First-principles data

We ran MS2 on TaNb2VO10 in Cm, No. 8 (at a pressure of 8 GPa) and found that its conduction-band effective mass is 0.66 mₑ.
When SrNiH6 in R-3m, No. 166 is calculated with DFT (LDA), the average volume per atom is 8.5 Å³ per atom.
When ScIn3AlN5 in Imm2, No. 44 ((001) in-plane biaxial strain of +3%) is calculated with DFT-PBEsol, the average volume per atom is 14.3 Å³ per atom.
When LaNd2SnO in P4/mmm (+1% biaxial strain in the (001) plane) is calculated with DFT-PBEsol, the cell parameter a is 4.908 angstrom, the lattice constant c is 4.962 angstrom, the density ρ is 7.810 g/cc, the average distance from each atom to its closest neighbor is 2.663 angstrom, the shortest O–X distance (X in the first shell) is 2.454 angstrom and the distance from oxygen to the furthest atom in its first coordination sphere is 2.481 angstrom.
When VFe2 in Fd-3m, No. 227 is calculated with MACE-MPA-0 (machine-learned potential), the isotropic shear modulus μ (Hill approximation) is 73.46 GPa, the Young's modulus (Voigt–Reuss–Hill average) is 188.6 GPa, the c11 is 228.1 GPa, the c12 is 103.9 GPa, the c44 is 82.18 GPa and the νH is 0.284.
We ran DFT-PBEsol on Mg3CdS4 in P-43m and found that its average volume per atom is 23.1 Å³ per atom.
We ran DFT-HSE06 on Pu2Rh2In in P4/mbm, No. 127 ([100] axis strained uniaxially by +2.4%) and found that its net spin moment is 2.03 μB per atom.
When Ti5Ge3C in P6_3/mcm, No. 193 is calculated with DFT-PBEsol, the computed bandgap is 0.00 eV.
When VCu2 in Immm, No. 71 is calculated with DFT-PBEsol, the density ρ is 8.347 g/cc, the average distance from each atom to its closest neighbor is 2.441 angstrom, the cell parameter a is 2.441 angstrom, the cell length b is 3.852 angstrom, the lattice constant c is 7.532 angstrom and the average distance from the Cu site to its 12 nearest neighbors is 2.560 angstrom.
We ran PET-OMat-S (machine-learned potential) on TlMgSbBr6 in P-31c, No. 163 and found that its isotropic shear modulus μ (Hill approximation) is 5.39 GPa, its Young's modulus (Voigt–Reuss–Hill average) is 14.34 GPa, its frequency of the highest optical mode at Γ in the computed cell is 247.7 1/cm, its configurational energy (P312 ordering taken as zero) is -0.046 meV per atom, its νH is 0.330 and its longitudinal wave speed cL in a polycrystal is 2.257 km s⁻¹.
We ran DFT-HSE06 on Zn2SnPbAs2Sb2 in Fmm2, No. 42 and found that its average DOS within approximately ±0.4 eV of the Fermi level is 0.089 states/eV per atom.
When K2SrZn2S4 in C2/m, No. 12 is calculated with evGW@r2SCAN, the computed bandgap is 4.37 eV.
When β-AgGaO2 is calculated with rSCAN, the strong-absorption edge at α = 10 × 10⁴ cm⁻¹ is 3.276 eV, the power reflection coefficient at 589 nm is 13.07 %, the index of refraction at 589 nm is 2.095, the k (589 nm) is 0.247, the index of refraction at 193 nm is 1.931 and the k (193 nm) is 0.702.
In experiments on CuCrO2 (R-3m), the ordered moment is 2.8 μB (for Cr, give or take 0.2, the largest moment of an elliptical helix, at 5 K, by neutron diffraction, on a single crystal). We ran TM on 2H delafossite CuCrO2 ((0001) in-plane biaxial strain of +0.75%) and found that its largest atomic spin magnetic moment is 2.824 μ_B.
We ran DFT-PBEsol on Ca4S3 in R-3m, No. 166 and found that its average DOS within approximately ±0.2 eV of the Fermi level is 0.258 states/eV per atom, its isotropic shear modulus μ (Hill approximation) is 26.96 GPa, its Young's modulus (Voigt–Reuss–Hill average) is 67.74 GPa, its c11 is 87.55 GPa, its c12 is 27.52 GPa and its c13 is 24.79 GPa.
We ran PET-OMat-S (machine-learned potential) on Rb2BaCd2Se4 in C2/m, No. 12 and found that its wavenumber of the lowest-lying optical phonon at the Brillouin zone centre (negative if imaginary) is 33.76 1/cm.